First-principles data

compound & symmetry & system & method & remark & result & experiment \\
\hline
double perovskite Ba₂O₆OsY & - & - & OFR2 & not the ground state & largest spin moment on one atom 1.939 μB & ordered moment = 1.65 μB (cubic ordered double perovskite, for Os, 3.5 K, magnetic neutron powder diffraction) \\
Al₆As₅Sb & Pmm2 & neutral native antimony interstitial, pure-element reservoirs, 48-atom supercell & PET-OMat-S (machine-learned potential) & - & defect formation energy 3.57 eV & - \\
ordered Sn₀.₅Ge₀.₅Se & P2₁/c & two-dimensional structure, layer count 2 & r2SCAN+rVV10 & - & electron affinity 3.50 eV & - \\
S₁₀Ta₂W₃ & Cm & two-dimensional structure, 1L & r2SCAN+D3(BJ) & - & calculated band gap 0.00 eV & - \\